When Li3Sb (Fm-3m) is measured, the volume is 17.64 Å³/atom (diffraction). When β-trilithium antimonide is calculated with RPBE, the mean atomic volume is 18 Å³ per atom.

When Zn₃CdSe₄ (P4̄3m) is calculated with PBEsol, the theoretical density is 5.452 g/cm^3, the average nearest-neighbor distance ⟨d_NN⟩ is 2.473 Å, the lattice parameter along the a axis is 5.751 Å, the Zn–neighbour distance averaged over the 4 closest atoms is 2.455 Å and the Cd–neighbour distance averaged over the 4 closest atoms is 2.604 Å.

In the lab, unstrained BaO2 (I4/mmm) shows a volume of 16.52 Å³/atom (diffraction). When CaC2-type barium dioxide (-2.4% biaxial strain in the (001) plane) is calculated with PBE, the mean atomic volume is 17 Å³ per atom.

When RuIrAgCu (P3m1) is calculated with PBEsol, the mean atomic volume is 14 Å³ per atom.

We ran GLLB-SC on B2SbP (P-4m2) and found that its computed energy band gap is 0.9 eV.

Experimentally, ReB2 (P63/mmc) has a volume of 9.08 Å³/atom (diffraction). When ReB2 (R-3m) is calculated with PET-OMat-S (machine-learned potential), the mean atomic volume is 9 Å³ per atom.

In the lab, SrCl2 (Fm-3m) shows a volume of 28.30 Å³/atom (diffraction). We ran vdW-DF-C09 on fluorite-type SrCl2 (Fm-3m) and found that its mean atomic volume is 28 Å³ per atom.

We ran PET-OMAD-S (machine-learned potential) on KLaTe2 (R-3m) and found that its elastic stiffness coefficient c44 is 15.27 GPa, its Poisson's ratio (Voigt–Reuss–Hill average) is 0.314, its longitudinal wave velocity of the polycrystalline aggregate is 2.874 km s⁻¹, its S-wave velocity of the polycrystalline material is 1.498 km s⁻¹ and its Debye temperature from elastic wave velocities is 148.8 K.

Experiment gives Hf (P63/mmc) at ambient pressure a volume of 22.35 Å³/atom (diffraction). We ran PBEsol on hcp hafnium metal (at 4 GPa) and found that its mean atomic volume is 21 Å³ per atom.

When AuCu₂In (P3̄m1) is calculated with AM05, the mean atomic volume is 16 Å³ per atom.

When Al₃Ag (P4/mmm) is calculated with PBEsol, the elastic stiffness coefficient c33 is 167.2 GPa, the elastic stiffness coefficient c44 is 40.81 GPa, the Poisson's ratio (Voigt–Reuss–Hill average) is 0.307, the longitudinal wave velocity of the polycrystalline aggregate is 5.537 km s⁻¹, the S-wave velocity of the polycrystalline material is 2.922 km s⁻¹ and the Debye temperature from elastic wave velocities is 383.9 K.

When breithauptite (nickel monoantimonide) (P6₃/mmc) is calculated with PBEsol, the Debye temperature from elastic wave velocities is 327.2 K.